Simulation summary

formula & space group & system & method & remark & highest zone-center phonon [cm-1] & experimental value \\
\hline
tetragonal Ni$_2$CuAl & I4/mmm & ε$_{biax}$ = +1% in the (001) plane & HSE & without LO-TO splitting & 315 & - \\
trigonal In$_5$AlP$_4$Sb$_2$ & P3m1 & -0.75% [1$\bar{1}$00] uniaxial strain & r²SCAN & without LO-TO splitting & 428 & - \\
WNi3 & P63/mmc & - & SevenNet-l3i5 (machine-learned potential) & without LO-TO splitting & 246 & - \\
tetragonal platinum(II) sulfide & P4$_2$/m & -1.5% [110] uniaxial strain & r²SCAN & without LO-TO splitting & 444 & - \\
orthorhombic ordered In$_{0.8}$Al$_{0.2}$P$_{0.8}$As$_{0.2}$ & Imm2 & - & PET-OMAD-S (machine-learned potential) & without LO-TO splitting & 401 & - \\
orthorhombic platinum monoboride & Cmcm & using the NiB cell parameters & r²SCAN & without LO-TO splitting & 938 & - \\
Ti3Pt3Ge2Si & I-4m2 & - & r²SCAN & without LO-TO splitting & 337 & - \\
monoclinic HfAg$_2$In & P2/m & - & PET-OMat-S (machine-learned potential) & without LO-TO splitting & 170 & - \\
tetragonal zircon bismuth vanadate & - & - & GGA-PBEsol & without LO-TO splitting & 862 & highest zone-centre phonon 858 cm⁻¹ (Raman) \\
tetragonal LaFeGa$_5$ & P4/mmm & using the ScFeGa$_5$ cell parameters & HSE & without LO-TO splitting & 320 & - \\
monoclinic Ag$_2$ZnSiO$_4$ & Pc & +0.5% [001] uniaxial strain & PET-MAD-S 1.6 (machine-learned potential) & without LO-TO splitting & 906 & - \\
RbLaO2 & R-3m & - & GGA-PBEsol & without LO-TO splitting & 412 & - \\